Simulation summary

HSE06+D3 gives half-Heusler LaPdBi a lattice constant a of 6.773 Å. In the lab, it shows a = 6.82 Å. revPBE predicts that manganosite (manganese(II) oxide) has a lattice constant a of 4.475 Å. When it is measured, a = 4.445 Å (manganosite). GGA-PBE gives cubic thallium cadmium sulfate a lattice constant a of 10.605 Å. In experiments on it, a = 10.374 Å (diffraction). SCAN predicts that Cs2Sb (Pnma) has a lattice constant a of 16.334 Å, a lattice constant b of 6.428 Å and a lattice constant c of 11.220 Å. As measured, it has a = 15.985, b = 6.319, c = 10.995 Å (diffraction, on the paper's own axes). r2SCAN-L gives beryllium bromide (BeBr2) (Ibam) a lattice constant a of 5.700 Å, a lattice constant b of 10.627 Å and a lattice constant c of 5.560 Å. Experiment gives BeBr2 (Ibam) a = 5.569, b = 10.405, c = 5.543 Å (diffraction, on the paper's own axes). optB88-vdW gives Na2Be4(B2O5)(BO3)2 (P1) a lattice constant a of 8.891 Å, a lattice constant b of 12.737 Å, a lattice constant c of 15.314 Å, a cell angle α of 89.98 degrees, a cell angle β of 89.99 degrees and a cell angle γ of 69.48 degrees. PBE+D3 gives YbCd6 (I23) a lattice constant a of 15.504 Å. When YbCd6 (I23) is measured, a = 15.638 Å (diffraction). AM05 predicts that KBO2 (R-3c) has a lattice constant a of 12.786 Å and a lattice constant c of 7.471 Å. Experimentally, KBO2 (R-3c) has a = 12.79, c = 7.33 Å. r²SCAN predicts that La2ZrS5 (Pnma) has a lattice constant a of 11.608 Å, a lattice constant b of 8.232 Å and a lattice constant c of 7.449 Å. Experiment gives it a = 11.478, b = 8.201, c = 7.38 Å (100 K, diffraction, on the paper's own axes). GGA-PBE gives tungsten oxytetrafluoride (WOF4) (P-1) (remark: it relaxed far from the starting structure) a lattice constant a of 5.890 Å, a lattice constant b of 9.282 Å, a lattice constant c of 9.355 Å, a cell angle α of 110.36 degrees, a cell angle β of 90.54 degrees and a cell angle γ of 90.45 degrees. AM05 gives Cs2AgVS4 (Fddd) a lattice constant a of 5.746 Å, a lattice constant b of 14.240 Å and a lattice constant c of 24.613 Å. Experimentally, Cs2AgVS4 (Fddd) has a = 5.846, b = 13.943, c = 24.241 Å (on the paper's own axes). HSE predicts that trigonal antimony triiodide has a lattice constant a of 7.828 Å and a lattice constant c of 22.953 Å. In experiments on it, a = 7.485, c = 20.93 Å (trigonal (red), AsI3 type, 298 K, X-ray powder diffraction). BEEF-vdW predicts that Ti4O7 (P-1) has a lattice constant a of 5.645 Å, a lattice constant b of 6.984 Å, a lattice constant c of 7.182 Å, a cell angle α of 64.23 degrees, a cell angle β of 71.18 degrees and a cell angle γ of 75.03 degrees. When Ti4O7 (P-1) is measured, a = 5.593 Å (X-ray diffraction, on the paper's own axes). GGA-PBEsol gives manganese bismuth telluride (Bi2MnTe4) (R-3m) a lattice constant a of 4.272 Å and a lattice constant c of 40.385 Å. In the lab, it shows a = 4.334, c = 40.91 Å (diffraction). r2SCAN+D3 gives cerium tetraboride (CeB4) (P4/mbm) a lattice constant a of 7.150 Å and a lattice constant c of 4.059 Å. When it is measured, a = 7.205, c = 4.09 Å (UB4 type, X-ray diffraction). revPBE+D3 gives wolframite-type magnesium tungstate (P2/c) a lattice constant a of 4.698 Å, a lattice constant b of 5.714 Å, a lattice constant c of 4.945 Å and a cell angle β of 90.53 degrees. Experiment gives it a = 4.689, b = 5.675, c = 4.929 Å (on the paper's own axes).